ZrS₂ (zirconium disulphide) [I4₁/amd] by HSE06@PBE → theoretical band gap E_g 1.2 eV [experimental value: ZrS2 (P-3m1): band gap 1.7 eV]
Hf3ZrSi4S4 [I4mm], -1.6% biaxial strain in the (100) plane by PBE → theoretical band gap E_g 0.0 eV
TaTiSiGe [Pmmn], biaxially strained by +2.4% in the (100) plane by LAK → theoretical band gap E_g 0.0 eV
Ga₄Tl₄SSe₇ [P3m1], P = 2 GPa by HSE06@PBE (remark: doubtful: the step to a band edge, which was taken from another method's bands, may not hold here) → theoretical band gap E_g 0.0 eV
Ag-Cu-Au compound AgCuAu [I4mm], P = 16 GPa by WC → theoretical band gap E_g 0.0 eV
PbZr3O4Cl6 [Fm-3m], at 12 GPa by HSE06@PBE → theoretical band gap E_g 2.9 eV
AgCuS (copper silver sulfide) [P4/nmm] by PBE → theoretical band gap E_g 0.0 eV [experimental value: AgCuS (room-temperature orthorhombic (beta), Cmc21): band gap 0.9 eV (optical diffuse reflectance)]
Si₇Ge₄Sn₃ [Cm], biaxially strained by +1.2% in the (010) plane by HSE06@PBE → theoretical band gap E_g 0.7 eV